Relaxed structures from a DFT study of Ge on W's site in WS2 (P63/mmc)

They can include metastable forms and reference structures, such as a clean host or a free molecule. Learned potentials proposed many of the starting structures, and made any amorphous part.

A periodic cell (GeS36W17, charge +1, net moment 1 μB), relaxed in HSE06 with forces of up to 0.12 eV/Å left:
54
Lattice="9.5115 0 0 4.7557 8.2372 0 0 0 12.4942" pbc="T T T"
S 4.757 0.91 1.532
S 7.966 6.44 1.5
S 11.075 6.434 1.524
S 1.636 0.877 1.607
S 7.887 0.903 1.609
S 3.164 3.673 1.589
S 6.358 3.672 1.585
S 9.495 3.74 1.61
S 4.764 6.446 1.583
W 3.256 1.823 3.122
W 6.258 1.823 3.121
Ge 9.554 1.868 3.125
W 4.762 4.601 3.121
W 7.888 4.705 3.123
W 11.117 4.681 3.12
W 6.431 7.24 3.12
W 9.507 7.333 3.121
W 12.614 7.266 3.119
S 1.639 0.875 4.637
S 7.888 0.902 4.632
S 9.496 3.741 4.636
S 4.758 0.909 4.711
S 3.164 3.674 4.653
S 6.357 3.671 4.658
S 4.763 6.447 4.657
S 7.966 6.44 4.743
S 11.076 6.434 4.717
S 3.17 1.83 7.82
S 6.341 1.83 7.82
S 9.51 1.83 7.819
S 4.754 4.575 7.82
S 7.926 4.575 7.82
S 11.096 4.575 7.819
S 6.34 7.322 7.821
S 9.511 7.324 7.823
S 12.682 7.322 7.819
W 1.589 0.92 9.368
W 4.761 0.922 9.368
W 7.931 0.92 9.367
W 3.174 3.665 9.367
W 6.345 3.665 9.367
W 9.516 3.664 9.367
W 4.76 6.411 9.367
W 7.93 6.411 9.367
W 11.102 6.411 9.367
S 3.169 1.831 10.915
S 6.341 1.83 10.915
S 9.511 1.83 10.915
S 4.754 4.576 10.914
S 7.926 4.575 10.913
S 11.096 4.576 10.914
S 6.34 7.322 10.914
S 9.512 7.322 10.912
S 12.681 7.322 10.915

A periodic cell (GeS36W17, net moment 2 μB), relaxed in HSE06:
54
Lattice="9.5115 0 0 4.7557 8.2372 0 0 0 12.4942" pbc="T T T"
S 4.764 0.893 1.518
S 7.953 6.427 1.527
S 11.08 6.43 1.521
S 1.628 0.888 1.612
S 7.891 0.896 1.615
S 3.151 3.653 1.592
S 6.352 3.665 1.587
S 9.508 3.717 1.611
S 4.762 6.412 1.586
W 3.262 1.793 3.12
W 6.251 1.807 3.119
Ge 9.529 1.847 3.122
W 4.747 4.57 3.119
W 7.899 4.665 3.119
W 11.11 4.675 3.119
W 6.399 7.255 3.119
W 9.516 7.328 3.119
W 12.621 7.256 3.119
S 1.629 0.886 4.628
S 7.891 0.894 4.625
S 3.151 3.653 4.647
S 9.508 3.718 4.629
S 4.764 0.892 4.721
S 6.352 3.665 4.651
S 4.762 6.412 4.653
S 7.954 6.426 4.712
S 11.08 6.43 4.717
S 3.17 1.83 7.82
S 6.341 1.83 7.82
S 9.511 1.831 7.819
S 4.755 4.575 7.82
S 7.926 4.575 7.82
S 11.096 4.575 7.82
S 6.34 7.322 7.821
S 9.512 7.323 7.822
S 12.682 7.323 7.82
W 1.589 0.92 9.368
W 4.761 0.921 9.368
W 7.932 0.92 9.368
W 3.174 3.665 9.368
W 6.345 3.665 9.368
W 9.516 3.665 9.368
W 4.76 6.411 9.368
W 7.93 6.411 9.368
W 11.102 6.411 9.367
S 3.169 1.83 10.916
S 6.342 1.83 10.916
S 9.511 1.83 10.916
S 4.755 4.575 10.915
S 7.926 4.575 10.915
S 11.096 4.576 10.915
S 6.34 7.322 10.915
S 9.512 7.322 10.913
S 12.682 7.323 10.916

A periodic cell (GeS36W17, charge -1, net moment 1 μB), relaxed in HSE06 with forces of up to 0.11 eV/Å left:
54
Lattice="9.5115 0 0 4.7557 8.2372 0 0 0 12.4942" pbc="T T T"
S 4.752 0.919 1.54
S 7.964 6.437 1.539
S 11.08 6.422 1.54
S 1.623 0.886 1.613
S 7.892 0.908 1.624
S 3.176 3.682 1.578
S 6.352 3.682 1.585
S 9.493 3.721 1.617
S 4.766 6.435 1.59
W 3.233 1.849 3.122
W 6.259 1.836 3.121
Ge 9.569 1.879 3.125
W 4.76 4.593 3.121
W 11.127 4.64 3.123
W 7.905 4.668 3.123
W 6.414 7.276 3.122
W 9.513 7.335 3.122
W 12.622 7.271 3.12
S 1.625 0.884 4.632
S 7.893 0.908 4.617
S 9.494 3.722 4.631
S 4.753 0.918 4.703
S 3.177 3.681 4.666
S 6.351 3.681 4.658
S 4.766 6.435 4.653
S 7.963 6.438 4.704
S 11.081 6.424 4.703
S 3.169 1.83 7.817
S 6.341 1.829 7.817
S 9.51 1.83 7.817
S 4.755 4.576 7.818
S 7.926 4.575 7.818
S 11.095 4.575 7.817
S 6.339 7.322 7.818
S 9.512 7.323 7.819
S 12.681 7.323 7.817
W 1.588 0.919 9.367
W 4.76 0.921 9.367
W 7.93 0.919 9.367
W 3.173 3.664 9.367
W 6.345 3.664 9.367
W 9.515 3.664 9.367
W 4.759 6.411 9.367
W 7.93 6.41 9.366
W 11.101 6.41 9.366
S 3.168 1.83 10.916
S 6.341 1.83 10.916
S 9.511 1.83 10.916
S 4.755 4.576 10.915
S 7.925 4.575 10.915
S 11.095 4.575 10.915
S 6.34 7.322 10.915
S 9.512 7.322 10.913
S 12.681 7.323 10.916

A periodic cell (GeS36W17, charge -2), relaxed in HSE06:
54
Lattice="9.5115 0 0 4.7557 8.2372 0 0 0 12.4942" pbc="T T T"
S 4.762 0.887 1.528
S 11.084 6.409 1.536
S 1.61 0.869 1.622
S 7.903 0.887 1.631
S 3.154 3.639 1.587
S 6.337 3.657 1.586
S 9.499 3.691 1.618
S 4.76 6.381 1.587
S 7.945 6.406 1.565
W 3.239 1.789 3.124
W 6.258 1.807 3.123
Ge 9.537 1.838 3.124
W 4.741 4.55 3.123
W 7.901 4.614 3.123
W 11.105 4.631 3.123
W 12.637 7.24 3.124
W 6.371 7.255 3.124
W 9.517 7.314 3.123
S 1.613 0.867 4.627
S 7.904 0.884 4.616
S 9.499 3.688 4.628
S 4.762 0.886 4.718
S 3.154 3.64 4.66
S 6.338 3.657 4.659
S 4.76 6.38 4.661
S 7.945 6.405 4.681
S 11.085 6.408 4.711
S 3.168 1.815 7.82
S 6.341 1.815 7.819
S 9.51 1.816 7.82
S 4.754 4.561 7.82
S 7.925 4.561 7.821
S 11.094 4.561 7.82
S 6.339 7.307 7.821
S 9.511 7.308 7.822
S 12.681 7.309 7.819
W 1.587 0.904 9.37
W 4.759 0.905 9.371
W 7.929 0.905 9.371
W 3.172 3.649 9.371
W 6.343 3.649 9.371
W 9.514 3.65 9.371
W 4.758 6.396 9.371
W 7.928 6.396 9.371
W 11.1 6.396 9.371
S 3.167 1.815 10.922
S 6.341 1.815 10.923
S 9.51 1.815 10.922
S 4.753 4.561 10.921
S 7.924 4.561 10.921
S 11.095 4.561 10.921
S 6.339 7.308 10.921
S 9.511 7.308 10.92
S 12.681 7.309 10.922

A periodic cell (GeS36W17, charge +2), relaxed in HSE06:
54
Lattice="9.5115 0 0 4.7557 8.2372 0 0 0 12.4942" pbc="T T T"
S 4.766 0.896 1.538
S 7.968 6.432 1.497
S 11.085 6.428 1.533
S 1.652 0.862 1.605
S 7.898 0.897 1.62
S 3.165 3.654 1.596
S 6.37 3.665 1.592
S 9.499 3.746 1.605
S 4.774 6.429 1.589
W 3.266 1.804 3.137
W 6.263 1.819 3.123
Ge 9.579 1.869 3.102
W 4.76 4.579 3.128
W 7.894 4.706 3.135
W 11.125 4.675 3.118
W 6.441 7.228 3.123
W 9.504 7.319 3.127
W 12.632 7.254 3.132
S 1.647 0.864 4.645
S 7.907 0.902 4.622
S 9.501 3.737 4.638
S 4.769 0.898 4.719
S 3.159 3.663 4.66
S 6.368 3.665 4.668
S 4.772 6.433 4.664
S 11.082 6.429 4.719
S 7.97 6.43 4.758
S 3.182 1.837 7.823
S 6.351 1.836 7.825
S 9.523 1.838 7.825
S 4.764 4.581 7.825
S 7.938 4.582 7.826
S 11.108 4.581 7.822
S 6.352 7.329 7.827
S 9.524 7.333 7.827
S 12.694 7.329 7.824
W 1.603 0.926 9.367
W 4.77 0.93 9.368
W 7.947 0.93 9.368
W 3.188 3.673 9.367
W 6.358 3.671 9.367
W 9.528 3.674 9.368
W 4.771 6.419 9.367
W 7.947 6.421 9.367
W 11.115 6.415 9.366
S 3.181 1.838 10.912
S 6.352 1.837 10.91
S 9.524 1.837 10.91
S 4.763 4.581 10.909
S 7.938 4.582 10.908
S 11.109 4.583 10.911
S 6.352 7.33 10.91
S 9.527 7.328 10.907
S 12.691 7.327 10.909

A periodic cell (GeS36W17), relaxed in HSE06 with forces of up to 0.12 eV/Å left:
54
Lattice="9.5115 0 0 4.7557 8.2372 0 0 0 12.4942" pbc="T T T"
S 4.74 0.908 1.546
S 7.971 6.422 1.517
S 11.068 6.399 1.532
S 1.623 0.862 1.609
S 7.873 0.88 1.614
S 3.188 3.677 1.571
S 6.356 3.664 1.578
S 9.489 3.706 1.615
S 4.763 6.445 1.586
W 6.251 1.825 3.119
W 3.222 1.857 3.119
Ge 9.551 1.855 3.125
W 4.77 4.596 3.119
W 11.136 4.619 3.119
W 7.901 4.67 3.119
W 6.438 7.248 3.118
W 12.601 7.246 3.117
W 9.508 7.315 3.118
S 1.626 0.86 4.63
S 7.872 0.879 4.625
S 9.491 3.708 4.627
S 4.763 6.445 4.65
S 4.741 0.907 4.691
S 3.189 3.677 4.666
S 6.356 3.663 4.659
S 7.971 6.423 4.72
S 11.07 6.4 4.703
S 3.169 1.83 7.821
S 6.34 1.829 7.82
S 9.51 1.83 7.82
S 4.755 4.576 7.821
S 7.926 4.575 7.821
S 11.096 4.575 7.82
S 6.34 7.322 7.822
S 9.511 7.323 7.823
S 12.681 7.322 7.82
W 1.589 0.92 9.368
W 4.76 0.921 9.369
W 7.931 0.92 9.368
W 3.174 3.665 9.368
W 6.345 3.665 9.368
W 9.516 3.664 9.368
W 4.76 6.411 9.368
W 7.93 6.411 9.368
W 11.102 6.41 9.368
S 3.168 1.83 10.917
S 6.341 1.829 10.917
S 9.51 1.829 10.916
S 4.755 4.576 10.915
S 7.926 4.574 10.915
S 11.095 4.575 10.916
S 6.34 7.322 10.915
S 9.512 7.322 10.914
S 12.681 7.322 10.916

A periodic cell (GeS36W17, charge +1, net moment 1 μB), relaxed in DD-RSH-CAM with forces of up to 0.12 eV/Å left:
54
Lattice="9.5115 0 0 4.7557 8.2372 0 0 0 12.4942" pbc="T T T"
S 4.757 0.911 1.53
S 7.966 6.44 1.499
S 11.077 6.433 1.524
S 1.635 0.877 1.601
S 7.889 0.904 1.604
S 3.165 3.674 1.584
S 6.359 3.673 1.58
S 9.494 3.741 1.604
S 4.764 6.444 1.577
W 3.252 1.824 3.123
W 6.26 1.826 3.12
Ge 9.555 1.869 3.125
W 4.762 4.599 3.121
W 7.888 4.703 3.124
W 11.118 4.676 3.12
W 6.428 7.241 3.119
W 9.507 7.333 3.121
W 12.62 7.267 3.12
S 1.638 0.874 4.643
S 7.89 0.904 4.637
S 9.495 3.742 4.642
S 4.758 0.91 4.712
S 3.165 3.675 4.658
S 6.358 3.672 4.664
S 4.764 6.445 4.662
S 7.966 6.441 4.743
S 11.078 6.434 4.716
S 3.169 1.829 7.817
S 6.34 1.829 7.817
S 9.51 1.83 7.817
S 4.754 4.575 7.818
S 7.925 4.574 7.818
S 11.095 4.574 7.817
S 6.339 7.322 7.819
S 9.511 7.324 7.821
S 12.681 7.322 7.817
W 1.589 0.92 9.367
W 4.76 0.922 9.368
W 7.931 0.92 9.367
W 3.174 3.665 9.367
W 6.345 3.665 9.367
W 9.516 3.665 9.367
W 4.759 6.411 9.367
W 7.93 6.411 9.367
W 11.103 6.41 9.367
S 3.168 1.83 10.918
S 6.341 1.83 10.918
S 9.51 1.83 10.918
S 4.753 4.575 10.916
S 7.925 4.574 10.915
S 11.095 4.575 10.916
S 6.339 7.322 10.916
S 9.512 7.321 10.913
S 12.68 7.321 10.917

A periodic cell (GeS36W17, net moment 2 μB), relaxed in DD-RSH-CAM:
54
Lattice="9.5115 0 0 4.7557 8.2372 0 0 0 12.4942" pbc="T T T"
S 4.764 0.895 1.517
S 7.953 6.427 1.526
S 11.081 6.431 1.52
S 1.627 0.888 1.607
S 7.893 0.897 1.61
S 3.151 3.653 1.588
S 6.352 3.666 1.583
S 9.508 3.717 1.606
S 4.763 6.412 1.582
W 3.26 1.794 3.12
W 6.254 1.809 3.12
Ge 9.529 1.848 3.122
W 4.748 4.57 3.119
W 7.899 4.663 3.119
W 11.11 4.673 3.119
W 6.398 7.256 3.119
W 9.517 7.328 3.119
W 12.624 7.257 3.119
S 1.629 0.886 4.634
S 7.893 0.896 4.63
S 9.508 3.717 4.634
S 4.765 0.893 4.722
S 3.151 3.653 4.651
S 6.352 3.665 4.655
S 4.763 6.411 4.657
S 7.953 6.426 4.713
S 11.082 6.43 4.719
S 3.169 1.83 7.817
S 6.341 1.829 7.817
S 9.511 1.83 7.817
S 4.754 4.575 7.818
S 7.925 4.575 7.818
S 11.095 4.575 7.817
S 6.339 7.322 7.818
S 9.511 7.323 7.82
S 12.682 7.322 7.817
W 1.589 0.92 9.368
W 4.76 0.921 9.368
W 7.931 0.92 9.368
W 3.174 3.665 9.368
W 6.345 3.665 9.368
W 9.516 3.665 9.368
W 4.76 6.411 9.367
W 7.93 6.411 9.368
W 11.102 6.41 9.367
S 3.168 1.83 10.918
S 6.342 1.829 10.918
S 9.511 1.83 10.918
S 4.754 4.575 10.918
S 7.925 4.575 10.917
S 11.095 4.575 10.918
S 6.339 7.322 10.918
S 9.512 7.321 10.915
S 12.681 7.322 10.918

A periodic cell (GeS36W17, charge -1, net moment 1 μB), relaxed in DD-RSH-CAM:
54
Lattice="9.5115 0 0 4.7557 8.2372 0 0 0 12.4942" pbc="T T T"
S 4.753 0.92 1.537
S 7.963 6.437 1.538
S 11.081 6.423 1.538
S 1.622 0.887 1.608
S 7.894 0.909 1.619
S 3.176 3.682 1.576
S 6.353 3.683 1.581
S 9.494 3.721 1.612
S 4.766 6.435 1.586
W 3.232 1.848 3.122
W 6.261 1.836 3.121
Ge 9.568 1.879 3.125
W 4.761 4.594 3.121
W 11.126 4.64 3.123
W 7.906 4.667 3.123
W 6.412 7.278 3.122
W 9.514 7.336 3.122
W 12.624 7.272 3.12
S 1.624 0.885 4.636
S 7.895 0.909 4.622
S 9.495 3.722 4.636
S 4.754 0.919 4.705
S 3.177 3.681 4.668
S 6.352 3.681 4.661
S 4.766 6.435 4.657
S 7.963 6.439 4.705
S 11.083 6.425 4.705
S 3.168 1.83 7.815
S 6.341 1.829 7.814
S 9.51 1.83 7.814
S 4.754 4.576 7.815
S 7.925 4.575 7.815
S 11.095 4.575 7.814
S 6.339 7.322 7.816
S 9.511 7.323 7.817
S 12.681 7.323 7.814
W 1.588 0.919 9.367
W 4.76 0.921 9.367
W 7.93 0.919 9.367
W 3.173 3.664 9.367
W 6.344 3.664 9.367
W 9.515 3.664 9.367
W 4.759 6.411 9.367
W 7.929 6.41 9.367
W 11.101 6.41 9.367
S 3.168 1.83 10.919
S 6.341 1.829 10.919
S 9.51 1.829 10.919
S 4.754 4.575 10.918
S 7.925 4.575 10.918
S 11.095 4.575 10.918
S 6.339 7.322 10.918
S 9.512 7.322 10.916
S 12.681 7.323 10.919

A periodic cell (GeS36W17, charge -2), relaxed in DD-RSH-CAM:
54
Lattice="9.5115 0 0 4.7557 8.2372 0 0 0 12.4942" pbc="T T T"
S 4.762 0.888 1.526
S 11.085 6.409 1.534
S 1.609 0.87 1.618
S 7.905 0.888 1.627
S 3.154 3.639 1.585
S 6.338 3.657 1.584
S 9.499 3.691 1.613
S 4.761 6.382 1.585
S 7.945 6.406 1.563
W 3.238 1.788 3.124
W 6.259 1.807 3.123
Ge 9.536 1.838 3.124
W 4.741 4.551 3.123
W 7.903 4.614 3.123
W 11.104 4.631 3.123
W 12.637 7.241 3.124
W 6.372 7.257 3.124
W 9.517 7.314 3.123
S 1.613 0.868 4.631
S 7.905 0.885 4.621
S 9.499 3.687 4.631
S 4.762 0.887 4.721
S 3.153 3.64 4.662
S 6.339 3.657 4.661
S 4.761 6.381 4.663
S 7.945 6.406 4.683
S 11.085 6.409 4.713
S 3.168 1.815 7.817
S 6.341 1.814 7.817
S 9.509 1.816 7.817
S 4.753 4.56 7.817
S 7.925 4.56 7.818
S 11.093 4.56 7.817
S 6.338 7.307 7.818
S 9.51 7.308 7.819
S 12.68 7.308 7.816
W 1.587 0.904 9.37
W 4.758 0.905 9.371
W 7.929 0.904 9.371
W 3.172 3.649 9.371
W 6.343 3.649 9.371
W 9.514 3.65 9.371
W 4.757 6.396 9.371
W 7.928 6.396 9.371
W 11.1 6.396 9.371
S 3.167 1.814 10.925
S 6.341 1.814 10.925
S 9.51 1.815 10.925
S 4.753 4.561 10.924
S 7.923 4.56 10.924
S 11.094 4.561 10.924
S 6.338 7.308 10.924
S 9.511 7.307 10.922
S 12.68 7.309 10.925

A periodic cell (GeS36W17, charge +2), relaxed in DD-RSH-CAM:
54
Lattice="9.5115 0 0 4.7557 8.2372 0 0 0 12.4942" pbc="T T T"
S 4.766 0.898 1.539
S 7.968 6.432 1.497
S 11.087 6.427 1.534
S 1.65 0.862 1.599
S 7.899 0.897 1.614
S 3.168 3.655 1.591
S 6.369 3.666 1.587
S 9.498 3.745 1.599
S 4.775 6.428 1.583
W 3.261 1.807 3.137
W 6.266 1.823 3.122
Ge 9.579 1.87 3.102
W 4.761 4.58 3.128
W 7.894 4.702 3.135
W 11.125 4.669 3.118
W 6.438 7.229 3.122
W 9.505 7.32 3.127
W 12.637 7.256 3.132
S 7.909 0.903 4.628
S 9.5 3.736 4.644
S 1.646 0.864 4.65
S 4.769 0.901 4.718
S 3.162 3.665 4.665
S 6.368 3.666 4.673
S 4.773 6.432 4.669
S 11.084 6.428 4.718
S 7.97 6.43 4.758
S 3.181 1.836 7.821
S 6.35 1.836 7.823
S 9.523 1.838 7.823
S 4.764 4.581 7.823
S 7.938 4.581 7.824
S 11.108 4.58 7.82
S 6.351 7.328 7.825
S 9.523 7.333 7.826
S 12.693 7.329 7.822
W 1.603 0.926 9.367
W 4.769 0.93 9.368
W 7.947 0.93 9.368
W 3.188 3.673 9.367
W 6.357 3.671 9.367
W 9.528 3.674 9.368
W 4.77 6.419 9.367
W 7.946 6.421 9.367
W 11.115 6.414 9.366
S 3.18 1.837 10.915
S 6.352 1.837 10.912
S 9.524 1.836 10.913
S 4.763 4.581 10.912
S 7.937 4.582 10.91
S 11.108 4.582 10.913
S 6.351 7.329 10.912
S 9.527 7.327 10.909
S 12.691 7.327 10.912

A periodic cell (GeS36W17), relaxed in DD-RSH-CAM:
54
Lattice="9.5115 0 0 4.7557 8.2372 0 0 0 12.4942" pbc="T T T"
S 4.741 0.909 1.545
S 7.971 6.423 1.517
S 11.07 6.401 1.531
S 1.623 0.863 1.605
S 7.875 0.881 1.608
S 3.188 3.677 1.569
S 6.356 3.665 1.574
S 9.49 3.706 1.61
S 4.763 6.444 1.581
W 6.254 1.826 3.119
W 3.221 1.856 3.119
Ge 9.55 1.855 3.126
W 4.77 4.596 3.119
W 11.135 4.62 3.119
W 7.902 4.667 3.119
W 6.434 7.25 3.118
W 12.605 7.248 3.117
W 9.51 7.316 3.119
S 1.625 0.86 4.635
S 7.873 0.879 4.631
S 9.491 3.708 4.632
S 4.742 0.908 4.693
S 3.188 3.677 4.669
S 6.356 3.664 4.663
S 4.763 6.444 4.655
S 7.971 6.423 4.72
S 11.072 6.401 4.706
S 3.168 1.83 7.818
S 6.34 1.829 7.817
S 9.51 1.829 7.817
S 4.754 4.576 7.818
S 7.925 4.574 7.818
S 11.095 4.574 7.817
S 6.339 7.322 7.819
S 9.511 7.323 7.821
S 12.681 7.322 7.817
W 1.589 0.92 9.368
W 4.76 0.921 9.368
W 7.93 0.919 9.368
W 3.174 3.665 9.368
W 6.345 3.665 9.368
W 9.515 3.664 9.368
W 4.76 6.411 9.368
W 7.93 6.411 9.368
W 11.102 6.41 9.368
S 3.168 1.83 10.919
S 6.341 1.829 10.919
S 9.51 1.829 10.919
S 4.755 4.575 10.918
S 7.925 4.574 10.917
S 11.095 4.574 10.918
S 6.339 7.322 10.918
S 9.512 7.322 10.916
S 12.68 7.322 10.919
